Computed values

* SrMnTeO$_{6}$ (#149): r2SCAN meta-GGA atomic volume 13.5 Å³ per atom
* Cs2AgAuBr2Cl4 (Fmmm): HSE06@PBE calculated band gap 1.37 eV
* Cr$_{4}$Ru$_{8}$Be$_{3}$Sn (#221): r2SCAN meta-GGA formation energy per atom -0.05 eV/atom
* Mg$_{6}$Cd$_{2}$Zn$_{4}$Te$_{3}$S$_{9}$ (#6): r2SCAN meta-GGA electron band mass 0.21 m₀
* TiCo2Ge (Fm-3m), (110) surface, 6.1 Å film: DFT (PBEsol) WF 4.41 eV
* Ca$_{2}$Pt$_{2}$Sn (#12), In on the Sn site, 1 in 6: HSE12s density of states within about 0.4 eV of the Fermi energy 0.364 states/eV per atom
* BaRh$_{2}$Zn (#160), (11$\bar{2}$0) surface, 10.9 Å film: DFT (PBEsol) WF 3.41 eV
* BaOsTeO6 (P312), neutral Li interstitial, 27-atom cell, from the pure elements: rSCAN (remark: doubtful: it includes the strain energy of another functional's geometry) E$_{f}$ -1.83 eV
* MnPd$_{10}$ (#12): r2SCAN meta-GGA net magnetic moment μ 0.70 Bohr magnetons per atom
* Cs$_{2}$CaI$_{4}$ (#139): WC atomic volume 49.0 Å³ per atom
* NbRh$_{2}$Al (#123): DFT (PBEsol) elastic modulus C$_{13}$ 171.7 GPa, elastic modulus C$_{33}$ 346.7 GPa, elastic modulus C$_{44}$ 133.7 GPa, Poisson's ratio (Voigt–Reuss–Hill average) 0.287, isotropic aggregate V$_{P}$ 6.336 km s⁻¹, polycrystalline shear wave velocity 3.462 km s⁻¹
* Sc5PdNi4 (P4/mmm): r2SCAN+rVV10 density of states within about 0.4 eV of the Fermi energy 0.640 states/eV per atom
* Sc$_{2}$V$_{2}$O$_{7}$ (#12), (010) surface, 13.3 Å film: mTASK maximum atom-resolved spin moment 1.181 μ_B
* Sc$_{2}$PBi (#166): DFT (PBEsol) formation energy per atom -1.13 eV/atom
* ordered W$_{0.6}$Mo$_{0.4}$Ge$_{0.4}$Si$_{1.6}$ (#12), (110) surface, 7.8 Å film: OFR2 WF 4.45 eV
* ordered Hf$_{0.8}$Zr$_{0.2}$Se$_{1.2}$Te$_{0.8}$ (#156), neutral missing Te atom (site 3 of 4), 45-atom cell, from the pure elements: rVV10 E$_{f}$ 2.27 eV
* pyrochlore lanthanum stannate, As on the O site (next to 4 La), 1 in 28: HSE06 hybrid DFT calculated largest spacing between adjacent energy levels near the Fermi level 1.981 eV, calculated gap between the highest occupied and lowest unoccupied levels 0.000 eV, total spin moment per cell 1 μ_B, maximum atom-resolved spin moment 0.470 μ_B [measured: undoped La2Sn2O7 (pyrochlore, Fd-3m): band gap 4.3 eV]
* TiIrGa$_{5}$ (#123): PET-OMat-S (machine-learned potential) formation energy per atom -0.37 eV/atom
* CrMn$_{2}$Co (#123): r2SCAN meta-GGA (remark: doubtful) lattice parameter a 2.957 Å, cell length c 5.761 Å
* Pd$_{2}$ZnIn$_{2}$ (#127), (100) surface, 10.3 Å film: optPBE-vdW density of states within about 0.2 eV of the Fermi energy 0.442 states/eV per atom
* TiHf6Zr2 (Amm2): HSE06 hybrid DFT density of states within about 0.4 eV of the Fermi energy 0.651 states/eV per atom, mixing energy relative to TiZr$_{8}$ and TiHf$_{8}$ in the P6/mmm structure -14.09 meV per atom
* TiRu$_{2}$Pt$_{2}$Al$_{3}$ (#99), (110) surface, 6.5 Å film: HSE06 hybrid DFT WF 4.71 eV
* ZrAg$_{2}$In (#99), (110) surface, 4.5 Å film: DFT-LDA (remark: doubtful: it includes the strain energy of another functional's geometry) surface energy per unit area 1.44 J m⁻²
* La$_{8}$Ag$_{2}$Al (#12): HISS density of states within about 0.4 eV of the Fermi energy 0.778 states/eV per atom
* LaRuPdSi2 (I-4m2), (100) surface, 6.2 Å film: r2SCAN+SOC density of states within about 0.2 eV of the Fermi energy 0.679 states/eV per atom
* ZnCu4NiSe8 (R3m): DFT (PBEsol) atomic volume 18.7 Å³ per atom
* CsNO2 (P3121), Ge substituting for N, 16.7% Ge: optPBE-vdW calculated gap between the highest occupied and lowest unoccupied levels 0.733 eV
* ordered In$_{0.6}$Ga$_{0.4}$Te (#12), neutral antisite Te on the In sublattice (site 2 of 2), 30-atom cell: HSE06 hybrid DFT density of states within about 0.4 eV of the Fermi energy 0.369 states/eV per atom
* ordered W$_{0.25}$Mo$_{0.75}$Se$_{1.25}$Te$_{0.75}$ (#6), neutral Se self-interstitial, 24-atom cell, from the pure elements: r2SCAN+rVV10 (remark: doubtful: the cell, or its vacuum, may be too small for this result) E$_{f}$ 2.45 eV
* RaAlO$_{6}$I (#149), neutral Al self-interstitial, 27-atom cell, from the pure elements: DFT (PBEsol) (remark: doubtful: the cell's symmetry or starting geometry may have kept it from a lower structure) E$_{f}$ 1.40 eV
* Bi2Te2Se (P21/m): HISS calculated band gap 0.89 eV [measured: Bi2Te2Se (kawazulite, rhombohedral tetradymite-type, R-3m): band gap 0.28 eV (295 K, infrared transmission)]
* CaRh$_{2}$Al$_{2}$ (#127): r2SCAN meta-GGA density of states within about 0.2 eV of the Fermi energy 0.290 states/eV per atom